Calculated properties

crystal & space group & system & functional & remark & result & expt. \\
\hline
Co5Ru3 & Pmm2 & - & MACE-MPA-0 (machine-learned potential) & - & G_VRH 126.1 GPa; modulus of elasticity (Hill average) 319.6 GPa; isotropic Poisson ratio (VRH) 0.267; aggregate compressional wave velocity VP 6.241 km s⁻¹; speed of sound (shear waves, polycrystal) 3.517 km s⁻¹; θD from elastic constants 506.4 K & - \\
O6RuSr2Ti & P4/mmm & under 4 GPa pressure & GGA-PBE & - & (V − V0)/V0 -2.182 % & - \\
BaNa2O4Sn & P-6m2 & - & GGA-PBEsol & - & DOS near EF (about ±0.2 eV) 0.105 states/eV per atom & - \\
C2SiTa & R3m & - & PET-OMAD-S (machine-learned potential) & - & incompressibility 205 GPa & - \\
InGaS3 & C2/m & +0.5% biaxial strain in the (001) plane & GGA-PBEsol & doubtful & orientationally averaged effective hole mass (harmonic average) 0.978 m_0 & - \\
BaO6PbZr2 & Pmm2 & - & GGA-PBEsol & - & d_max from O to its first coordination shell 2.196 Å & - \\
NbO2 & I41/amd & under biaxial strain of -1% in the (001) plane & SevenNet-l3i5 (machine-learned potential) & - & energy relative to the unstrained structure 4.234 meV per atom; mean in-plane stress σ∥ (positive = tensile) -5.616 GPa & - \\
hexagonal SeZn & - & - & r²SCAN & - & cell volume per atom 22.8 Å³ per atom & volume 22.39 Å³/atom (diffraction) \\
O5SnW & Pm & uniaxial ε_[001] = +3.6%, ε⊥ = 0 & PET-OMat-S (machine-learned potential) & - & energy relative to the unstrained structure 9.230 meV per atom; uniaxial stress (tension positive) 5.562 GPa & - \\
Li2HN & R3m & - & r2SCAN+rVV10 & - & computed Eg^dir 3.220 eV & - \\
C4NbTa3 & Cmmm & - & r2SCAN+rVV10 & - & DOS near EF (about ±0.2 eV) 0.312 states/eV per atom & - \\
AsIn2Sb & P-4m2 & under biaxial strain of +2% in the (001) plane & DFT-LDA & - & cell volume per atom 31.1 Å³ per atom & - \\
AuInS3 & Cc & - & PET-OMAD-S (machine-learned potential) & - & cell volume per atom 23.4 Å³ per atom & - \\
GaIn5N6 & P3m1 & +2.4% uniaxial strain along [0001] & SevenNet-0 (machine-learned potential) & - & cell volume per atom 15.5 Å³ per atom & - \\
HgIPZn & Pmm2 & under biaxial strain of -1% in the (001) plane & GGA-PBEsol & - & orientationally averaged effective hole mass (harmonic average) 0.352 m_0; energy relative to the unstrained structure 1.420 meV per atom; mean in-plane stress σ∥ (positive = tensile) -0.787 GPa & - \\
O3Pb2 & P21/c & - & GGA-PBE & doubtful & effective mass of electrons 1.61 m_0 & - \\